Computed values

compound, space group, case, method, remark, result, experimental value
BaRh2In, R-3m, "(11-20) surface, 9.2 Å film", vdW-DF-C09, -, density of states within about 0.2 eV of the Fermi level 0.712 states/eV per atom, -
CoAuSn4, P4/mmm, "(1 0 1)-oriented surface, d_slab = 14.8 Å", DFT-HSE06, -, work function 4.3 eV, -
Bi2SSe2, Pnma, "(0 0 1)-oriented surface, d_slab = 17.3 Å", DFT-r2SCAN, -, calculated band gap 1.3 eV, -
Ca6RhPt, Amm2, "neutral Ca vacancy (V_{Ca}) (site 1 of 4), 24-atom supercell", DFT-r2SCAN, -, density of states within about 0.4 eV of the Fermi level 0.574 states/eV per atom, -
TiTaO4, Cmm2, "Sn incorporated on the Ti sublattice (Sn_{Ti}) (site 2 of 3), 1 out of 6", DFT-PBEsol, -, density of states within about 0.4 eV of the Fermi level 0.411 states/eV per atom; spin polarisation near the Fermi level 29.11 %; net spin moment of the cell 3.326 μB; largest spin moment on one atom 0.573 μB, -
Ga2Te5, Cmc2_1, -, HSE06+D3, -, calculated band gap 1.3 eV, "Ga2Te5 (I4/m): smallest direct gap = 1.36 eV (film, optical absorption corrected for scattering)"
GaAl3P2As2, P3m1, "(11-20)-oriented surface, d_slab = 3.9 Å", DFT-HSE06, -, ionization energy 6.3 eV, -
ZrNiPt7, Fmm2, -, EAM (force field), -, transverse speed of sound in a polycrystal 1.604 km/s; elastic Debye temperature 217.6 K, -
Zr10Mo10B2C13, P1, middle pair, r²SCAN+D3(BJ)-ATM, "doubtful: the cells may differ in a second way, such as a distortion that only some of them made, so their differences needn't come from the stated change", interaction energy of the pair (negative for attraction) 0.314 eV, -
Sr2FeO3F, I4mm, "Ru incorporated on the Fe sublattice (Ru_{Fe}), 1 out of 4", DFT-r2SCAN, -, lattice constant a 3.887 Å; lattice constant c 12.91 Å; mean distance from the doped site to its 5 nearest neighbours 2.011 Å; change in volume per atom 0.739 %, -
Ca2NbN3, C2/c, "(001) surface, 7.9 Å film", DFT-HSE06, -, surface energy 1.4 J/m², -
HfNiGe2, Pmn2_1, "(1 0 0)-oriented surface, d_slab = 3.9 Å", DFT (LDA), doubtful, work function 5.1 eV, -